formula & symmetry & case & experiment & method & remark & result \\
\hline
AlSiO3 & P-31m & +1% uniaxial strain along [1-100] & - & DFT-r2SCAN & - & volume 10.8 Å^3/atom \\
FeCuGa₂ & P4/mmm & - & - & PBEsol+SOC & - & electronic density of states near the Fermi level (within about 0.2 eV) 0.553 states/eV per atom; maximum site-projected spin moment 1.566 μ_B; largest magnitude of the atomic orbital moment μ_L 0.071 μ_B \\
ZrNb₃Co & R3m & - & - & PET-OMat-S (machine-learned potential) & - & G_H 39.51 GPa; Young's modulus (Voigt–Reuss–Hill average) 108.9 GPa; elastic modulus C11 199.3 GPa; elastic modulus C12 124.5 GPa; elastic modulus C13 123.3 GPa; elastic modulus C33 198.9 GPa \\
Ti₂OF₅ & Imm2 & - & - & DFT-r2SCAN & - & cell length a 5.518 Å; b-axis length 7.602 Å; lattice parameter c 5.517 Å; mass per unit volume 2.967 g/cm³; mean nearest-neighbor separation 1.901 Å \\
Mg₄ZnSSe₄ & P1 & -3% uniaxial strain along [001] & - & DFT-PBEsol & - & effective mass of electrons 0.18 mₑ \\
La₂Ir₃CuIn₄ & P4̄m2 & - & - & DFT (LDA) & - & electronic density of states near the Fermi level (within about 0.2 eV) 0.697 states/eV per atom \\
GeBiSbSe4 & Cm & - & - & DFT-HSE06 & doubtful: it includes the strain energy of another functional's geometry & relative energy vs. the Pm ordering with 67% heteroatomic pairs 2.172 meV/atom \\
CeYAg₄In₂ & P4/mmm & - & - & MACE-MPA-0 (machine-learned potential) & - & formation enthalpy -0.33 eV atom⁻¹ \\
Hf₂SnGeO₈ & Immm & - & - & SevenNet-0 (machine-learned potential) & - & volume 11.9 Å^3/atom \\
Hf3Zr3PtNi & R3 & - & - & DFT (LDA) & - & electronic density of states near the Fermi level (within about 0.2 eV) 1.209 states/eV per atom \\
ZrO₂ & R3̄m & - & ZrO2 (P21/c): volume = 11.70 Å³/atom (diffraction) & r2SCAN+D3(BJ) & - & volume 12.6 Å^3/atom \\
WVO₄ & I4₁md & - & - & DFT-PBEsol & - & volume 10.4 Å^3/atom \\